Computed values

1. bismuth scandium oxide BiScO$_{4}$ (space group Cmmm, no. 65): HSE volume 13 Å³/atom
2. Pb$_{4}$TeBr$_{6}$ (space group Imm2, no. 44), non-spin-polarized: r2SCAN+rVV10 volume 31 Å³/atom
3. platinum titanium silicide Pt$_{2}$TiSi (space group Pnma, no. 62): r²SCAN volume 15 Å³/atom
4. lithium mercury hafnium fluoride Li$_{2}$HgHfF$_{8}$ (space group I-4, no. 82): r²SCAN volume 12 Å³/atom
5. MgTi$_{2}$O$_{2}$(PO$_{4}$)$_{2}$ (space group P2$_{1}$/c, no. 14): r²SCAN volume 12 Å³/atom
6. cobalt rhodium oxide CoRh$_{2}$O$_{4}$ (space group Fd-3m, no. 227): HSE volume 11 Å³/atom
7. Ga$_{2}$Si$_{2}$O$_{7}$ (space group C2/c, no. 15): r²SCAN volume 11 Å³/atom
8. VPd3 (space group Pm-3m): r²SCAN volume 15 Å³/atom; vs observed: VPd3 (I4/mmm): volume 14.34 Å³/atom (diffraction)
9. ordered Ta$_{0.5}$Nb$_{0.5}$O$_{2}$ (space group I4$_{1}$, no. 80): r²SCAN volume 12 Å³/atom
10. rubidium bismuth oxide RbBiO$_{2}$ (space group C2/c, no. 15): r2SCAN+rVV10 volume 20 Å³/atom
11. Au$_{2}$AlBO$_{4}$ (space group I-4, no. 82): r²SCAN volume 11 Å³/atom
12. LaAg(CO3)2 (space group C2/c): HSE volume 14 Å³/atom
13. CdAs$_{2}$O$_{6}$ (space group P-31m, no. 162): r²SCAN volume 11 Å³/atom; vs observed: volume 10.91 Å³/atom (293 K, diffraction)
14. Y-Ru compound YRu$_{2}$ (space group P6$_{3}$/mmc, no. 194): r²SCAN volume 18 Å³/atom
15. barium tin tantalum oxide Ba$_{7}$SnTa$_{16}$O$_{48}$ (space group P-31m, no. 162): r2SCANh volume 15 Å³/atom
16. SrAl$_{2}$SiO$_{3}$N$_{2}$ (space group P2$_{1}$2$_{1}$2$_{1}$, no. 19): r²SCAN volume 13 Å³/atom